Simulation summary

According to r2SCAN meta-GGA, tetragonal ScSn in I4_1/amd, tetragonal has a mean atomic volume of 22.7 A^3/atom. According to r2SCAN meta-GGA, orthorhombic LuNiAl4 in Cmcm, orthorhombic has a mean atomic volume of 16.5 A^3/atom. When HfSi (Pnma) is measured, the volume is 16.97 Å³/atom (diffraction). According to r2SCAN meta-GGA, orthorhombic HfSi in Cmcm, orthorhombic has a mean atomic volume of 16.9 A^3/atom. According to r²SCAN+rVV10, tetragonal AgAlSnS4 in I-4, tetragonal has a mean atomic volume of 23.3 A^3/atom. According to r2SCAN meta-GGA, Lu2O2Te in I4/mmm has a mean atomic volume of 18.1 A^3/atom. According to r²SCAN+D4, GaTeI in Pnnm has a mean atomic volume of 35.5 A^3/atom. At the DFT (PBEsol) level, cubic Pd2GaSi in Fm-3m, cubic shows a mean atomic volume of 14.1 A^3/atom. According to r2SCAN meta-GGA, CsSnIBr2 in Pmc21 has a mean atomic volume of 42.4 A^3/atom.